Task: estimate the HSE06@PBE result for orthorhombic ZnCdGeO4 in Pmc21 (pressurized to 4 GPa).
Answer: calculated E_gap 2.5 eV

Task: estimate the HSEsol result for In4Ga2P3As3 in Cm.
Answer: calculated E_gap 0.9 eV

Task: estimate the DFT (PBEsol) result for monoclinic ordered Ge0.5Si0.5O2 in P21 (+0.75% equibiaxial strain in (001)).
Answer: a-axis length 5.012 angstrom, b lattice parameter 5.050 angstrom, c lattice constant 7.012 angstrom, ρ_calc 3.082 g cm⁻³ and strain along the (001) plane normal -0.121 %

Task: estimate the Stillinger-Weber (force field) result for Cd2SSe in P-4m2 (+2% uniaxial strain along [100]).
Answer: lowest zone-center optical phonon frequency (negative if imaginary) 116.3 cm^-1

Q: What does PET-OMat-S (machine-learned potential) give for Ni3Ag2Cu7 in P-4m2?
A: The elastic stiffness c44 is 73.12 GPa.

Task: estimate the DFT (r2SCAN) result for orthorhombic LiSbCr2O6 in Cmm2.
Answer: largest atomic spin magnetic moment 2.110 μB

Task: estimate the DFT (PBE) result for rock-salt scandium arsenide.
Answer: ρ_calc 4.815 g cm⁻³, avg. NN distance rNN 2.745 angstrom, a-axis length 5.489 angstrom and ⟨dNN⟩ (As site, 6-fold coordination) 2.745 angstrom
As measured, ScAs (Fm-3m) has a = 5.487 Å (NaCl type).

Task: estimate the DFT (PBEsol) result for orthorhombic WTaIr2Co4 intermetallic in Amm2.
Answer: DOS within ~0.2 eV of EF 0.777 states/eV per atom, spin polarization around the Fermi energy 4.79 % and largest atomic spin magnetic moment 0.206 μB

Task: estimate the DFT (LDA) result for tetragonal FeMn2Ni3 intermetallic in P4mm (remark: doubtful).
Answer: calculated E_gap 0.0 eV

Task: estimate the PET-OMat-S (machine-learned potential) result for monoclinic Ga4TeSe2S in Cm.
Answer: ΔEf -0.4 eV per atom

Task: estimate the DFT (LDA) result for trigonal CrMnTe2 (chromium manganese telluride) in P-3m1.
Answer: DOS within ~0.2 eV of EF 0.779 states/eV per atom, average electron speed at the Fermi level 2.539 10⁵ m/s, spin polarization around the Fermi energy -23.19 % and largest atomic spin magnetic moment 3.442 μB

Task: estimate the MACE-MPA-0 (machine-learned potential) result for Ga2Al2PSb3 in P-4m2 (on the lattice of Ga2Al2AsSb3).
Answer: lowest zone-center optical phonon frequency (negative if imaginary) 57.93 cm^-1

Q: What does MEAM (force field) give for wurtzite aluminum nitride (under uniaxial strain of +0.75% in the [11-20] direction)?
A: The cell volume per atom is 10 Å3/atom.
Measurements on unstrained AlN (P63mc) find a volume of 10.43 Å³/atom (diffraction).

Q: What does DFT (PBEsol) give for BiRuO3 in Pm-3m?
A: The a-axis length is 3.928 angstrom, the ρ_calc is 9.811 g cm⁻³ and the avg. NN distance rNN is 2.127 angstrom.

Q: What does rev-vdW-DF2 give for triclinic H12CuSnN2O6 in P-1 (remark: doubtful)?
A: The CBM effective mass is 3.31 m_e.

Task: estimate the optB88-vdW result for HfN in Fm-3m (on the lattice of InN).
Answer: bulk modulus K 166 GPa
Measurements on unstrained HfN (rock salt, Fm-3m) find a bulk modulus of 306 GPa (from single-crystal elastic constants).

Q: What does DFT (PBE) give for cubic ordered Si0.5Sn0.5 in F-43m?
A: The calculated E_gap is 0.4 eV.

Q: What does PBE+D3(BJ) give for orthorhombic AlIn6As4Sb3 in Imm2 (-1% equibiaxial strain in (001))?
A: The cell volume per atom is 30 Å3/atom.

Q: What does hybrid DFT (HSE06) give for orthorhombic YSc2In2N5 (yttrium scandium indium nitride) in Cmcm (remark: doubtful: it includes the strain energy of another functional's geometry)?
A: The energy relative to the I4mm ordering is -1.896 meV per atom.

Task: estimate the DFT (PBE) result for orthorhombic SnCaO2Se in Amm2.
Answer: cell volume per atom 18 Å3/atom

Task: estimate the PET-MAD-S 1.6 (machine-learned potential) result for wurtzite zinc oxide (under uniaxial strain of +1% in the [11-20] direction).
Answer: lowest zone-center optical phonon frequency (negative if imaginary) 92.94 cm^-1

Task: estimate the DFT (PBEsol) result for orthorhombic MnPdCoPt5 intermetallic in Pmm2.
Answer: magnetic moment per atom 0.8 μB/atom

Q: What does HSE06@PBE give for B3 aluminum arsenide (+1.5% equibiaxial strain in (001))?
A: The calculated E_gap is 1.9 eV.
As measured, unstrained AlAs (F-43m) has a band gap of 2.16 eV (approximate).

Q: What does PW91 give for SnGe in P63mc (-1.2% uniaxial strain along [0001])?
A: The cell volume per atom is 30 Å3/atom.

Task: estimate the DFT (PBE) result for a two-dimensional crystal of ordered Hf0.4Zr0.6S2 (under an in-plane biaxial strain of -1.2%).
Answer: lowest zone-center optical phonon frequency (negative if imaginary) 25.07 cm^-1

Task: estimate the MS2 result for trigonal ordered InP0.5Sb0.5 in P3m1.
Answer: DOS within ~0.2 eV of EF 0.029 states/eV per atom

Q: What does SevenNet-l3i5 (machine-learned potential) give for orthorhombic Si2GeO6 in C222 (+2.4% biaxial strain in (100), no Poisson relaxation)?
A: The strain energy is 13.16 meV per atom and the avg. in-plane stress (+ = tension) is 5.710 GPa.

Task: estimate the WC result for HfSnS4 in Cmmm.
Answer: DOS within ~0.2 eV of EF 0.092 states/eV per atom

Task: estimate the PW91 result for cubic La2NiMnS6 (lanthanum nickel manganese sulfide) in Fm-3m.
Answer: DOS within ~0.2 eV of EF 0.317 states/eV per atom, spin polarization around the Fermi energy -15.48 % and largest atomic spin magnetic moment 2.837 μB

Q: What does SCAN give for C15 Ir2Sr?
A: The DOS within ~0.2 eV of EF is 1.020 states/eV per atom.

Task: estimate the HSE06@PBE result for tetragonal lanthanum tantalate in P-4m2.
Answer: calculated E_gap 3.9 eV

Q: What does DFT (PBE) give for orthorhombic Ti2CN in Pmm2 (under uniaxial strain of +1.6% in the [010] direction)?
A: The DOS within ~0.2 eV of EF is 0.738 states/eV per atom, the average electron speed at the Fermi level is 2.258 10⁵ m/s, the strain energy is 3.189 meV per atom and the uniaxial stress (tension positive) is 5.953 GPa.